{"compound": "trigonal MnVSb2", "space_group": "P-3m1, #164", "method": "PET-OMat-S (machine-learned potential)", "remark": "without LO-TO splitting", "highest phonon wavenumber at q = 0 (without LO–TO splitting) [cm^-1]": 215}
{"compound": "orthorhombic GeSi2", "space_group": "Imm2, #44", "system": "pressure: 0.5 GPa", "method": "GFN1-xTB (tight binding)", "remark": "without LO-TO splitting", "highest phonon wavenumber at q = 0 (without LO–TO splitting) [cm^-1]": 439}
{"compound": "monoclinic GeSn3S5Se3", "space_group": "Pm, #6", "method": "MACE-MPA-0+D3(BJ) (machine-learned potential)", "remark": "without LO-TO splitting", "highest phonon wavenumber at q = 0 (without LO–TO splitting) [cm^-1]": 319}
{"compound": "NbC", "space_group": "Fm-3m", "system": "on the lattice of HfC", "method": "PET-OMat-S (machine-learned potential)", "remark": "without LO-TO splitting", "highest phonon wavenumber at q = 0 (without LO–TO splitting) [cm^-1]": 387, "measured": "unstrained NbC (Fm-3m): zone-centre TO phonon = 17 THz, or 567 cm⁻¹ (zone-centre optical mode, TO and LO not distinguished)"}
{"compound": "orthorhombic RuIr2TaO8", "space_group": "Cmm2, #35", "method": "CHGNet 0.3.0 (machine-learned potential)", "remark": "without LO-TO splitting", "highest phonon wavenumber at q = 0 (without LO–TO splitting) [cm^-1]": 673}
{"compound": "trigonal In2GaAsSb2", "space_group": "P3m1, #156", "method": "GGA-PBE", "remark": "without LO-TO splitting", "highest phonon wavenumber at q = 0 (without LO–TO splitting) [cm^-1]": 202}
{"compound": "MnNiInSn", "space_group": "F-43m", "method": "PET-OMat-S (machine-learned potential)", "remark": "without LO-TO splitting", "highest phonon wavenumber at q = 0 (without LO–TO splitting) [cm^-1]": 152}
{"compound": "monoclinic Al4P2AsSb", "space_group": "Cm, #8", "method": "GFN1-xTB (tight binding)", "remark": "without LO-TO splitting", "highest phonon wavenumber at q = 0 (without LO–TO splitting) [cm^-1]": 421}
{"compound": "monoclinic Sn4S5Se3", "space_group": "Cm, #8", "method": "PET-OMat-S (machine-learned potential)", "remark": "without LO-TO splitting", "highest phonon wavenumber at q = 0 (without LO–TO splitting) [cm^-1]": 292}
{"compound": "YAlO3", "space_group": "I4/mcm", "method": "SevenNet-0+D3(BJ) (machine-learned potential)", "remark": "without LO-TO splitting", "highest phonon wavenumber at q = 0 (without LO–TO splitting) [cm^-1]": 787}
{"compound": "monoclinic Bi2TaPO8", "space_group": "Cm, #8", "method": "MACE-MPA-0 (machine-learned potential)", "remark": "without LO-TO splitting", "highest phonon wavenumber at q = 0 (without LO–TO splitting) [cm^-1]": 887}
{"compound": "trigonal TaMoN2", "space_group": "P3m1, #156", "method": "PET-OMAD-S (machine-learned potential)", "remark": "without LO-TO splitting", "highest phonon wavenumber at q = 0 (without LO–TO splitting) [cm^-1]": 619}
{"compound": "orthorhombic Cd4S3Se", "space_group": "Pmm2, #25", "system": "+1.6% biaxial strain parallel to (001), zero out-of-plane strain", "method": "MACE-MPA-0 (machine-learned potential)", "remark": "without LO-TO splitting", "highest phonon wavenumber at q = 0 (without LO–TO splitting) [cm^-1]": 252}
{"compound": "rhombohedral GaAlAsSb", "space_group": "R3m, #160", "method": "SevenNet-l3i5 (machine-learned potential)", "remark": "without LO-TO splitting", "highest phonon wavenumber at q = 0 (without LO–TO splitting) [cm^-1]": 316}
{"compound": "monoclinic Li2GaVO4", "space_group": "C2/m, #12", "method": "PET-OMat-S (machine-learned potential)", "remark": "without LO-TO splitting", "highest phonon wavenumber at q = 0 (without LO–TO splitting) [cm^-1]": 575}
{"compound": "Pb3ZrTi2O9", "space_group": "Cmmm", "method": "SevenNet-0 (machine-learned potential)", "remark": "without LO-TO splitting", "highest phonon wavenumber at q = 0 (without LO–TO splitting) [cm^-1]": 784}
{"compound": "monoclinic SnSi5Ge6", "space_group": "Cm, #8", "method": "PET-OMAD-S (machine-learned potential)", "remark": "without LO-TO splitting", "highest phonon wavenumber at q = 0 (without LO–TO splitting) [cm^-1]": 396}
{"compound": "tetragonal MgLaAlO4", "space_group": "I4mm, #107", "method": "MACE-MPA-0 (machine-learned potential)", "remark": "without LO-TO splitting", "highest phonon wavenumber at q = 0 (without LO–TO splitting) [cm^-1]": 809}
{"compound": "spinel MgIn2S4", "method": "WC", "remark": "without LO-TO splitting", "highest phonon wavenumber at q = 0 (without LO–TO splitting) [cm^-1]": 345}
{"compound": "orthorhombic TiSnSi2O8", "space_group": "Pmmm, #47", "method": "GGA-PBEsol", "remark": "without LO-TO splitting", "highest phonon wavenumber at q = 0 (without LO–TO splitting) [cm^-1]": 895}
{"compound": "TiTaC2", "space_group": "Pmmn", "method": "GGA-PBEsol", "remark": "without LO-TO splitting", "highest phonon wavenumber at q = 0 (without LO–TO splitting) [cm^-1]": 672}
{"compound": "FeCoPtNi", "space_group": "Pmmm", "method": "PET-OMat-S (machine-learned potential)", "remark": "without LO-TO splitting", "highest phonon wavenumber at q = 0 (without LO–TO splitting) [cm^-1]": 239}
{"compound": "trigonal SrGaGeH", "space_group": "P3m1, #156", "system": "(10-10) plane strained biaxially by -2%", "method": "GGA-PBE", "remark": "without LO-TO splitting", "highest phonon wavenumber at q = 0 (without LO–TO splitting) [cm^-1]": 1120}
{"compound": "monoclinic CrMnV2O7", "space_group": "C2, #5", "method": "SevenNet-l3i5 (machine-learned potential)", "remark": "without LO-TO splitting", "highest phonon wavenumber at q = 0 (without LO–TO splitting) [cm^-1]": 741}
{"compound": "tetragonal LuTaS4", "space_group": "P-4m2, #115", "method": "GGA-PBE", "remark": "without LO-TO splitting", "highest phonon wavenumber at q = 0 (without LO–TO splitting) [cm^-1]": 367}
{"compound": "rhombohedral Hg5S3Se2", "space_group": "R3m, #160", "method": "Stillinger-Weber (force field)", "remark": "without LO-TO splitting", "highest phonon wavenumber at q = 0 (without LO–TO splitting) [cm^-1]": 342}
{"compound": "IrPdGe", "space_group": "P4/nmm", "method": "PET-OMAD-S (machine-learned potential)", "remark": "without LO-TO splitting", "highest phonon wavenumber at q = 0 (without LO–TO splitting) [cm^-1]": 286}
{"compound": "trigonal Al3PAs2", "space_group": "P3m1, #156", "method": "r²SCAN+rVV10", "remark": "without LO-TO splitting", "highest phonon wavenumber at q = 0 (without LO–TO splitting) [cm^-1]": 437}
{"compound": "rhombohedral CdZnS2", "space_group": "R3m, #160", "method": "r²SCAN", "remark": "without LO-TO splitting", "highest phonon wavenumber at q = 0 (without LO–TO splitting) [cm^-1]": 338}
{"compound": "trigonal Hg2ZnS2Se", "space_group": "P3m1, #156", "method": "GGA-PBE", "remark": "without LO-TO splitting", "highest phonon wavenumber at q = 0 (without LO–TO splitting) [cm^-1]": 273}
{"compound": "orthorhombic GaAl2N3", "space_group": "Immm, #71", "system": "under uniaxial strain of +0.8% in the [100] direction", "method": "GGA-PBEsol", "remark": "without LO-TO splitting", "highest phonon wavenumber at q = 0 (without LO–TO splitting) [cm^-1]": 637}
{"compound": "ZrO2", "space_group": "P42/nmc", "system": "+3% biaxial strain in the (001) plane", "method": "GGA-PBE", "remark": "without LO-TO splitting", "highest phonon wavenumber at q = 0 (without LO–TO splitting) [cm^-1]": 597, "measured": "unstrained ZrO2 (tetragonal, P42/nmc): highest zone-centre phonon = 648 cm⁻¹ (powder, Raman spectroscopy)"}